Calculated properties

compound, space group, system, theory, remark, result, experiment
GeSbTe₃, No. 160, (0001) plane strained biaxially by +4.5%, rev-vdW-DF2, doubtful, E_strain 13.13 meV per atom, -
HfSi, F-43m, -, rSCAN, doubtful: it includes the strain energy of another functional's geometry, structural energy difference relative to the Pnma form 1309 meV per atom, -
LuAl₂CNO, No. 166, -, GGA-PBEsol, -, volume 11.8 Å³/atom, -
In₂Al₄N₅As, No. 156, -, vdW-DF3-opt2, -, volume 13.9 Å³/atom, -
Fe₂Pt₃Ni₂, No. 8, (010) plane strained biaxially by -1%, GGA-PBEsol, -, DOS near EF (about ±0.2 eV) 1.030 states/eV per atom; spin polarisation of the electronic states near the Fermi level -46.54 %; largest local magnetic moment (spin contribution) 2.889 μ_B; E_strain 3.803 meV per atom; mean in-plane stress σ∥ (positive = tensile) -4.222 GPa, -
VTaS₄, No. 2, -, MACE-MPA-0 (machine-learned potential), -, bulk modulus 57 GPa, -
SrMg₂InGe, No. 107, -, GGA-PBEsol, -, formation energy -0.41 eV atom⁻¹, -
hafnium dioxide, No. 31, -, HSE, -, electron effective mass m* 1.05 m_0, -
ordered Sc₀.₇₅In₀.₂₅N, No. 221, "under biaxial strain of +2% in the (001) plane, other dimensions fixed", GGA-PBEsol, doubtful, total (electronic + ionic) dielectric constant 93.8, -
nickel monogermanide, No. 194, -, r²SCAN, -, volume 13.7 Å³/atom, NiGe (Pnma): volume 13.40 Å³/atom (diffraction)
Co₅Ni₂Si₂Ge₂, No. 156, uniaxial [112̄0] strain of +2%, GGA-PBEsol, -, DOS near EF (about ±0.4 eV) 0.931 states/eV per atom; spin polarisation of the electronic states near the Fermi level -5.71 %; largest local magnetic moment (spin contribution) 0.184 μ_B; E_strain 2.585 meV per atom; axial stress under uniaxial loading (tensile positive) 3.787 GPa, -
Sn2Ge5Se3Te4, Cm, +3% biaxial strain in the (100) plane, SevenNet-l3i5 (machine-learned potential), -, E_strain 6.954 meV per atom; mean in-plane stress σ∥ (positive = tensile) 1.261 GPa, -